| crystal | space group | system | theory | result | observed |
|---|---|---|---|---|---|
| FeNi3GaAl3 | No. 99 | - | DFT-PBE | formation energy per atom -0.52 eV per atom | - |
| manganese dioxide (MnO2) | No. 102 | biaxially strained by -1.5% in the (001) plane | DFT-r2SCAN | a 4.326 Å; c-axis lattice parameter 2.895 Å; crystal density 5.330 g/cm^3; mean distance to the closest neighbouring atom 1.862 Å; shortest bond length from O to its first coordination sphere 1.862 Å; maximum distance from O to its first-shell neighbors 1.884 Å | unstrained MnO2 (pyrolusite (beta, rutile type), P42/mnm): density = 5 g/cm³ (approximate value) |
| cadmium sulphide (CdS) | No. 119 | cell parameters taken from MnS | DFT (LDA) | harmonic average of the effective mass of holes over crystal directions 0.287 m_0; highest zone-center phonon frequency of the computed cell 471.5 1/cm | unstrained CdS (phase not stated): hole mass = 0.81 m_e (1.7 K, cyclotron resonance) |
| NaMn2InS4 | No. 121 | - | DFT-HSE06 | magnetic moment 0.00 Bohr magnetons per atom | - |
| cubic tungsten(VI) oxide | - | - | PET-OMAD-S (machine-learned potential) | V/N 13.8 Å3/atom | WO3 (P21/c): volume = 13.24 Å³/atom (diffraction) |
| Al2Se2ClBr | Pmm2 | +1.2% biaxial strain in the (001) plane | PET-MAD-S 1.6+D3(BJ) (machine-learned potential) | energy relative to the unstrained structure 2.758 meV atom⁻¹; avg. in-plane stress (+ = tension) 1.612 GPa | - |
| Sc2Y2Al3N7 | No. 8 | cell parameters taken from Sc2In2Al3N7 | DFT-PBEsol | mean distance to the closest neighbouring atom 2.052 Å; avg. NN distance at the Y site (6 neighbors) 2.262 Å | - |
| HfZrNb2O8 | C222 | - | SevenNet-l3i5 (machine-learned potential) | V/N 14.1 Å3/atom | - |